First-principles data

Calculations on LaSiCN (space group Cmce) with DFT-HSE06 yield a calculated VBM–CBM gap of 1.02 eV.
In experiments on BaO (Fm-3m), the band gap is 3.9 eV. Calculations on NiAs-type BaO (space group P63/mmc) with an optimally tuned hybrid with spin-orbit coupling yield a calculated VBM–CBM gap of 4.39 eV.
Experiment gives BaTa2O6 (orthorhombic) a band gap of 4.1 eV. Calculations on BaTa2O6 (space group P-31m) with DFT-HSE06 yield a calculated VBM–CBM gap of 5.96 eV.
Experiment gives DyNbO4 (C2/c) an optical gap of 4.93 eV (from a fit with excitons, not a Tauc plot, at room temperature, by diffuse reflectance, on a powder). With DFT-r2SCAN, we obtain for scheelite-type DyNbO4 (remark: 4f levels left out) a calculated VBM–CBM gap of 4.34 eV.
With DFT-HSE06, we obtain for Ba3ScZr2O8F (space group P4mm) a calculated VBM–CBM gap of 4.22 eV.
Calculations on Na4AgAsSe (space group Imma) with DFT-r2SCAN yield a calculated VBM–CBM gap of 1.09 eV.
With DFT-HSE06, we obtain for NaLi2TaSi4O12 (space group C2) a calculated VBM–CBM gap of 6.18 eV.
Calculations on Ga7TcSi8O28 (space group P2) with DFT-r2SCAN yield a calculated VBM–CBM gap of 1.09 eV.
Calculations on KCr3Ir2S8 (space group C2/m) with DFT-HSE06 yield a calculated VBM–CBM gap of 0.92 eV.
Calculations on Zr3NbN4 (space group Cmmm) with DFT-r2SCAN yield a calculated VBM–CBM gap of 0.00 eV.
With DFT (LDA), we obtain for BaGeC (space group Cmcm) a calculated VBM–CBM gap of 0.00 eV.
Calculations on K7Ga9S16 (space group P-1) with DFT-HSE06 yield a calculated VBM–CBM gap of 3.47 eV.
Calculations on Li2TlZn4GaS8 (space group P-42m) with DFT-HSE06 yield a calculated VBM–CBM gap of 2.80 eV.
Calculations on K2La5In2Te6 (space group P-3m1) with DFT-PBEsol yield a calculated VBM–CBM gap of 0.00 eV.
Calculations on Sr3Ca2V3O13 (space group P2_1/m) with r²SCAN+U yield a calculated VBM–CBM gap of 1.92 eV.
Calculations on Cd3Zn2TeSe4 (space group Imm2) with DFT-HSE06 yield a calculated VBM–CBM gap of 1.27 eV.
With r²SCAN+rVV10, we obtain for CaBi2Te4 (space group R-3m) a calculated VBM–CBM gap of 1.04 eV.
Calculations on KCa4Hg2TlC16 (space group P3m1) with r²SCAN+rVV10 yield a calculated VBM–CBM gap of 0.00 eV.
Calculations on SrPbMo2O8 (space group I-4) with G0W0 with spin-orbit coupling yield a calculated VBM–CBM gap of 4.72 eV.
With DFT-HSE06, we obtain for LiB6N4 (space group P-3m1) a calculated VBM–CBM gap of 0.00 eV.
With DD-RSH-CAM with spin-orbit coupling, we obtain for ZnGa2SnAs2P2 (space group C2) a calculated VBM–CBM gap of 1.36 eV.
With DFT-HSE06, we obtain for La2Po3 (space group R-3m) a calculated VBM–CBM gap of 1.60 eV.
With DFT-HSE06, we obtain for Ge3SeS2 (space group C2/m) a calculated VBM–CBM gap of 0.32 eV.
Calculations on Cu2Zn2Ge3I12 (space group P-1) with DFT-HSE06 yield a calculated VBM–CBM gap of 2.65 eV.
Calculations on Nd2Pd2O7 (space group Fd-3m) with DFT-HSE06 (remark: 4f levels left out) yield a calculated VBM–CBM gap of 2.21 eV.
Calculations on HfMoN (space group P4/nmm) with DFT-HSE06 yield a calculated VBM–CBM gap of 0.00 eV.
With DFT-r2SCAN, we obtain for Ni2Rh2As5 (space group P-6m2) a calculated VBM–CBM gap of 0.00 eV.
With DFT-HSE06, we obtain for LiAgGaAlS4 (space group I-4) a calculated VBM–CBM gap of 3.55 eV.
Calculations on Mn3Al4 (space group Immm) with DFT-r2SCAN yield a calculated VBM–CBM gap of 0.00 eV.
With DFT-HSE06, we obtain for CsMgAs (space group P4/nmm) a calculated VBM–CBM gap of 1.87 eV.
Calculations on Cu4Zn2InO8 (space group I4/mmm) with DFT-r2SCAN yield a calculated VBM–CBM gap of 0.00 eV.
Calculations on K4LiIrSn9 (space group I4mm) with DFT-PBEsol yield a calculated VBM–CBM gap of 0.72 eV.